First-principles data

crystal	symmetry	case	measured	functional	result
tetragonal BiZn2	I41/amd, tetragonal	-	-	GGA-PBEsol	density of states within about 0.2 eV of the Fermi energy 0.434 states/eV per atom
rhombohedral Ni5Fe2	R-3m, rhombohedral	biaxially strained by +1.5% in the (11-20) plane	-	GGA-PBEsol	density of states within about 0.2 eV of the Fermi energy 1.364 states/eV per atom; spin polarization near the Fermi level -59.12 %; largest atomic spin magnetic moment 2.403 μB; elastic strain energy 5.563 meV per atom; mean in-plane stress (negative in compression) 5.634 GPa
tetragonal Zr2SnBaO6	P4/mmm, tetragonal	-	-	GLLB-SC	calculated minimum direct band gap 5.240 eV
rhombohedral Ti6ZrN7	R-3m, rhombohedral	under 10 GPa pressure	-	GGA-PBE	volume strain εV -3.400 %
monoclinic SnVS4	P2/m, monoclinic	-0.8% [001] uniaxial strain	-	PBE+D3(BJ)	maximum first-shell bond length around vanadium 2.394 Å; strain averaged over the two transverse directions 0.259 %
LaLuAl2O6	P4/mmm	-	-	r²SCAN	cell volume per atom 10.3 Å³ per atom
hexagonal chromium(III) nitride (CrN)	P-6m2, hexagonal	-	CrN (Fm-3m): volume 8.92 Å³/atom (diffraction)	TPSS	cell volume per atom 8.0 Å³ per atom
SeBr	Aea2	+0.8% biaxial strain in the (010) plane	SeBr (Aea2): a = 14.069, b = 6.744, c = 5.309 Å (diffraction, on the paper's own axes)	rev-vdW-DF2	a-axis lattice constant 15.28 Å; cell length b 6.356 Å; c 4.762 Å; theoretical density 4.563 g/cm³; average nearest-neighbour interatomic distance 2.401 Å; minimum first-shell coordination distance d_min of Br 2.465 Å
orthorhombic PdCo3Fe4	Cmmm, orthorhombic	-	-	PET-OMat-S (machine-learned potential)	formation enthalpy -0.01 eV atom⁻¹
hexagonal molybdenum mononitride (MoN)	P63/mmc, hexagonal	biaxially strained by -1% in the (0001) plane	unstrained MoN (phase not stated): density 9180 kg/m³	GGA-PBEsol	a-axis lattice constant 2.801 Å; c 11.35 Å; theoretical density 9.467 g/cm³; average nearest-neighbour interatomic distance 2.137 Å; minimum first-shell coordination distance d_min of Mo 2.121 Å; maximum first-shell bond length around molybdenum 2.182 Å
rhombohedral ordered Cd0.2Zn0.8S	R3m, rhombohedral	-	-	PET-OMAD-S (machine-learned potential)	formation enthalpy -0.77 eV atom⁻¹
CdZnSn2O6	R3	R3 order with 46% unlike pairs	-	MACE-MPA-0 (machine-learned potential)	cell volume per atom 12.7 Å³ per atom
hafnium(IV) selenide (HfSe2)	-	2D slab	-	PET-OMAD-S (machine-learned potential)	formation enthalpy -1.31 eV atom⁻¹
Ca2Mn2N	P4/mmm	-	-	GGA-PBE	calculated band gap Eg 0.00 eV
HfZr2VO8	Amm2	-	-	GGA-PBEsol	calculated band gap Eg 0.00 eV
tetragonal Na6AsPSe8	P-4, tetragonal	biaxially strained by +0.75% in the (001) plane	-	GGA-PBEsol	out-of-plane strain normal to (001) -0.596 %
orthorhombic ZrSnGe2O8	Pmm2, orthorhombic	-	-	GGA-PBEsol	cell volume per atom 10.7 Å³ per atom
trigonal ordered Ga0.5Sc0.5N	P3m1, trigonal	-	-	r²SCAN	lowest zone-center optical phonon frequency (negative if imaginary) 150.6 1/cm
monoclinic MoReO5	Cc, monoclinic	biaxially strained by -2% in the (100) plane	-	WC	calculated band gap Eg 0.00 eV
LuAlO3	I4/mcm	-	-	PBE0@PBE	calculated band gap Eg 6.60 eV
tetragonal Al2Cu2Ti3	I4mm, tetragonal	biaxially strained by -4.5% in the (001) plane	-	GGA-PBEsol	cell volume per atom 14.0 Å³ per atom
TiGe	F-43m	on the lattice of SnGe	-	GGA-PBE	average nearest-neighbour interatomic distance 2.691 Å; average nearest-neighbor distance at the 4-coordinate Ti site 2.691 Å
trigonal B3NP2	P3m1, trigonal	+0.75% [11-20] uniaxial strain	-	GFN1-xTB (tight binding)	calculated minimum direct band gap 0.284 eV
Pb2MgSe2Te	P-3m1	-	-	HSE06@PBE	calculated minimum direct band gap 1.219 eV